Formula & Symmetry & Case & Functional & Average volume per atom [A^3/atom] & measured \\
\hline
Zr$_4$HgSr$_{23}$O$_{32}$ & Cmmm, orthorhombic & spin polarisation off & PBE0 & 17.2 & - \\
AlB2-type MgB2 & P6/mmm & - & revTPSS & 9.5 & volume 9.68 Å³/atom (diffraction) \\
Ba3Sr2V3O13 & P-3 & - & r²SCAN & 16.5 & - \\
MgCs$_2$GeTe$_2$Se$_2$ & P-42$_1$m, tetragonal & - & HSEsol & 34.2 & - \\
boron monoselenide & C2/m, monoclinic & - & r2SCAN+rVV10 & 16.6 & - \\
Al$_2$HgLi$_2$S$_5$ & C2, monoclinic & - & r²SCAN & 20.9 & - \\
CsInSe2 & C2/c & - & r2SCAN+rVV10 & 36.4 & - \\
AgNa$_2$SbS$_4$ & I-4, tetragonal & - & r2SCAN+rVV10 & 24.1 & - \\
IrTi & Cmcm, orthorhombic & - & r²SCAN & 15.3 & IrTi (P4/mmm): volume 14.74 Å³/atom (diffraction) \\
V$_2$Hf$_4$O$_{13}$ & C2/c, monoclinic & - & r²SCAN & 11.2 & - \\
Ga$_3$Ni$_2$Li$_2$ & Cmmm, orthorhombic & - & r²SCAN & 12.9 & - \\
BiGa$_{12}$As$_{11}$ & P3m1, trigonal & - & r²SCAN & 23.4 & - \\